DFT results

GGA-PBE gives a (001)-oriented α-tin surface (5.0 Å film, hydrogen-capped) an ionization energy of 5.45 eV. r²SCAN+rVV10 predicts that a sheet of 3R-MoSSe (space group R3m) (1 layer) has a calculated direct gap Eg,dir of 1.692 eV. PBE+D3(BJ) predicts that HfZrS3Se (space group Cm, #8) (remark: doubtful) has a CBM effective mass of 0.55 m_0. Measurements on InAs (phase not stated) find an electron affinity of 4.9 eV (vacuum-cleaved surface). WC gives a (001)-oriented indium(III) arsenide surface (space group Pa-3, #205) (11.1 Å film) an electron affinity of 4.29 eV. GGA-PBEsol predicts that a (11-20)-oriented SnGe4SeTe4 surface (space group R3m, #160) (8.4 Å film) has a γ_surf of 0.35 J/m2. MACE-MPA-0 (machine-learned potential) predicts that chalcopyrite ZGP (space group I-42d, #122) has a VRH shear modulus G of 33.74 GPa, an E_VRH of 88.00 GPa, an elastic stiffness c11 of 108.8 GPa, an elastic stiffness c12 of 57.95 GPa, an elastic stiffness c13 of 60.79 GPa and an elastic stiffness c33 of 98.15 GPa. r²SCAN+D4 predicts that Al2In4P2As3Sb (space group P1) has a hole eff. mass (directional harmonic avg.) of 0.193 m_0. SevenNet-l3i5 (machine-learned potential) predicts that a neutral Al interstitial in NiAs-type AlAs (space group P63/mmc) (72-atom cell, As-rich) has a formation energy E_f of 1.93 eV. GGA-PBE gives In_Al in Nb2AlC MAX phase (1 in 8) (remark: doubtful: it includes the strain energy of another functional's geometry) a substitutional energy of 0.60 eV. GGA-PBEsol gives a (100)-oriented NiCu2 surface (space group Immm, #71) (3.7 Å film) a γ_surf of 2.23 J/m2. SevenNet-l3i5 (machine-learned potential) predicts that the (0001) surface of alpha-Ga2O3 (space group R-3c) (6.7 Å film) has a γ_surf of 0.77 J/m2. GGA-PBEsol gives Cd4Mg4Se3Te5 (space group Pm, #6) an enthalpy of formation of -0.69 eV per atom. GGA-PBE gives a (100)-oriented VTiO4 surface (space group Cmmm, #65) (13.0 Å film) a γ_surf of 0.19 J/m2. GLLB-SC predicts that B6P4SbAs (space group C222, #21) has a CBM effective mass of 0.34 m_0. GGA-PBE predicts that a (010)-oriented TaIrSi surface (space group Pnma, #62) (7.6 Å film) has a γ_surf of 2.83 J/m2. LDA gives In2GaP3 (space group Cm, #8) a volume of 23.1 Å^3/atom. GGA-PBEsol predicts that a (110)-oriented TiTaGe2Si2 surface (space group F222, #22) (6.3 Å film) has an average distance from each atom to its closest neighbor of 2.464 Å, a vertical distance between the film's topmost and bottommost nuclei of 5.965 Å and a minimum nearest-neighbour distance of 2.423 Å. GGA-PBE gives S (space group Pm-3m) a DOS near EF (about ±0.2 eV) of 0.471 states/eV per atom and a mean Fermi speed of 14.55 10⁵ m/s. PBE+D3(BJ) predicts that InGaSTe (space group P-6m2) has a calculated VBM–CBM gap of 0.00 eV. In the lab, ScS (Fm-3m) shows a formation enthalpy of -413 kJ/mol (powder, 298 K, mass-loss Knudsen effusion). SevenNet-0 (machine-learned potential) gives rock-salt ScS (space group Fm-3m) an enthalpy of formation of -1.89 eV per atom. optB88-vdW gives S_C in HfTiCSi (space group Pmc21, #26) (1 in 8) (remark: doubtful: it includes the strain energy of another functional's geometry) a substitutional energy of -0.58 eV. r²SCAN gives a (001)-oriented NbPS surface (space group Immm, #71) (18.0 Å film) a workfunction of 5.30 eV. GGA-PBEsol predicts that a (11-20)-oriented ordered Sc0.5Al0.5N surface (space group R-3m, #166) (4.5 Å film) has a γ_surf of 3.12 J/m2. LDA predicts that Fe2MoNi2 (space group C2/m, #12) (remark: doubtful: it includes the strain energy of another functional's geometry) has a formation energy referenced to the C2/m phases of Fe3Ni2 and Mo3Ni2 of 41.22 meV atom⁻¹. When CaSi2 (C12, R-3m) is measured, the formation enthalpy is -151 kJ/mol, or -0.522 eV/atom (298 K). SevenNet-0 (machine-learned potential) predicts that 3R-CaSi2 (space group R-3m) has an enthalpy of formation of -0.39 eV per atom. LAK predicts that neutral Ge_Si (next to 4 Ge, 1 Mo, 1 Si and 4 W) in W2MoGe2Si4 (space group Fmm2, #42) (27-atom cell) has a DOS near EF (about ±0.4 eV) of 0.110 states/eV per atom. GGA-PBEsol predicts that Ce substituting for La in La2Zr2O7 (space group Fd-3m) (1 in 8) has a unit-cell edge length a of 10.73 Å, an average distance from the impurity site to the 8 nearest atoms of 2.517 Å and a relative change in volume per atom of -0.293 %. LDA predicts that ordered AlAs0.25P0.75 (space group Pm, #6) has a hole eff. mass (directional harmonic avg.) of 0.209 m_0, a maximum zone-centre phonon frequency ω_max of the modelled cell of 454.6 cm^-1 and a formation energy referenced to the R-3m phases of AlP and AlAs of 10.96 meV atom⁻¹. GGA-PBE gives substitutional potassium on the rubidium site in orthorhombic rubidium cadmium scandium nitride RbCdScN₂ (space group Pmm2) (on 1 of 6 sublattice sites) a substitutional energy of -0.03 eV. LDA predicts that a (11-20)-oriented ordered Zr0.5Ti0.5N surface (space group R-3m, #166) (4.6 Å film) has a calculated VBM–CBM gap of 0.00 eV. GGA-PBEsol predicts that InAl2P2As (space group P3m1, #156) has an enthalpy of formation of -0.39 eV per atom. GGA-PBE gives FeNi2 (space group I4/mmm, #139) a volume of 11.2 Å^3/atom.